MnNiCl₄ (P4/nbm) by PBEsol (remark: doubtful) → largest spin moment on one atom 4.360 μB
Ag3MnI6O18 (P-1) by r²SCAN → largest spin moment on one atom 3.790 μB
EuRhAl₄ (Pmma) by PBE+U → largest spin moment on one atom 6.710 μB
elemental iron (Fm3̄m), spins alternating (001) planes by PBEsol (remark: doubtful) → largest spin moment on one atom 1.277 μB; vs observed: Fe (γ (fcc)): ordered moment 0.7 μB (for Fe, precipitates in fcc copper, 1.5-4.6 K, neutron diffraction)
MgMnF₄ (Cmmm) by HSE06 → largest spin moment on one atom 4.651 μB
SbFeO₂F₂ (C2/c) by WC → largest spin moment on one atom 3.881 μB
dwornikite (H₂NiSO₅), +2% uniaxial strain along [001], other dimensions held by PBE → largest spin moment on one atom 1.640 μB, energy relative to the unstrained cell 1.040 meV/atom, uniaxial stress, positive in tension 2.325 GPa
beta-titanium(III) bromide, +3.6% biaxial strain in the (0001) plane, other dimensions held by LDA → largest spin moment on one atom 0.169 μB, energy relative to the unstrained cell 9.879 meV/atom, mean in-plane stress, positive in tension 1.530 GPa
Na₂Mn₂AsSb (P4mm), -0.75% biaxial strain in the (001) plane by PBEsol → largest spin moment on one atom 3.416 μB, energy relative to the unstrained cell 0.625 meV/atom, mean in-plane stress, positive in tension -0.579 GPa
Sr₂RuSnO₆ (I4/m) by LAK → largest spin moment on one atom 1.503 μB
SbInNi₂O₆ (R3), +3% biaxial strain in the (0001) plane, other dimensions held by PBEsol → largest spin moment on one atom 1.414 μB, energy relative to the unstrained cell 23.95 meV/atom, mean in-plane stress, positive in tension 11.36 GPa; vs observed: unstrained SbInNi2O6 (trigonal corundum-related Ni3TeO6 type, R3): ordered moment 1.89 μB (for Ni, 1.7 K, neutron powder diffraction)
MnPO₃, 2D slab by HSE06 (remark: not the ground state) → largest spin moment on one atom 4.328 μB